DFT results

Task: estimate the WC result for NiAs-type MgTe [P63/mmc].
Answer: calculated minimum direct band gap 1.971 eV
Experimentally, MgTe (F-43m) has a band gap of 3.5 eV (quoted in the Experimental column of Table 1).

Q: What does GGA-PBE give for Bi2RuAlO6 [R-3, no. 148] (remark: doubtful: it includes the strain energy of another functional's geometry)?
A: The E_form is -1.43 eV atom⁻¹.

Q: What does r²SCAN+rVV10 give for strontium aluminum tantalate (Sr2AlTaO6) [P4/mmm, no. 123] (same cell size and shape as Sr2ScTaO6) (remark: doubtful)?
A: The conduction-band effective mass is 0.46 m_e.

Task: estimate the MACE-MPA-0 (machine-learned potential) result for AlPbO2 [P6_3/mmc, no. 194] (remark: without LO-TO splitting).
Answer: highest Γ-point phonon frequency 975 1/cm

Q: What does GGA-PBEsol give for matlockite-type SrFBr [P4/nmm, no. 129]?
A: The length of lattice vector a is 4.185 Å, the lattice constant c is 7.288 Å, the ρ_calc is 4.854 g/cm³, the average nearest-neighbor distance ⟨d_NN⟩ is 2.730 Å, the minimum distance from F to its nearest neighbors is 2.495 Å and the longest F–X distance (X = first-shell neighbor) is 2.495 Å.
In experiments on it, a = 4.218, c = 7.337 Å.

Q: What does GGA-PBEsol give for HgMg2SeTe2 [Imm2, no. 44]?
A: The hole eff. mass (directional harmonic avg.) is 0.262 m_e.

Q: What does r²SCAN give for WMo3O8 [Cmmm] (remark: doubtful: it includes the strain energy of another functional's geometry)?
A: The E_form is -2.09 eV atom⁻¹.

Task: estimate the GGA-PBEsol result for MgZn3O4 [P3m1] (+1.6% biaxial strain in the (0001) plane, other dimensions held).
Answer: conduction-band effective mass 0.19 m_e